Simulation summary

When HfZr3O8 (space group Amm2) (-1.5% uniaxial strain along [001]) is calculated with DFT (PBE), the calculated band gap is 3.99 eV.
When TaVP2 (space group C2) is calculated with optB86b-vdW, the calculated band gap is 0.00 eV.
When ZnSnO<sub>2</sub> (space group Imma) is calculated with DFT (PBE), the calculated band gap is 1.56 eV.
When ordered MnS<sub>0.5</sub>Te<sub>0.5</sub> (space group R3m) is calculated with DFT (PBE), the calculated band gap is 0.00 eV.
Measurements on unstrained AlN (P63mc) find a band gap of 6.1 eV (direct). When AlN (space group Fm-3m) ((111) in-plane biaxial strain of +1.6%) is calculated with PBE+D2, the calculated band gap is 4.06 eV.
We ran DFT (PBEsol) on ScY<sub>2</sub>AlO<sub>6</sub> (space group R3) and found that its calculated band gap is 4.43 eV.
When SnGeSb4S8 (space group C2/m) is calculated with HSE06@PBE, the calculated band gap is 0.78 eV.
Experiment gives unstrained TiH2 (Fm-3m) a band gap of 0 eV (metallic, no gap). When delta-TiH2 (space group Fm-3m) (-2.25% biaxial strain in the (110) plane, other dimensions held) is calculated with DFT (PBE), the calculated band gap is 0.00 eV.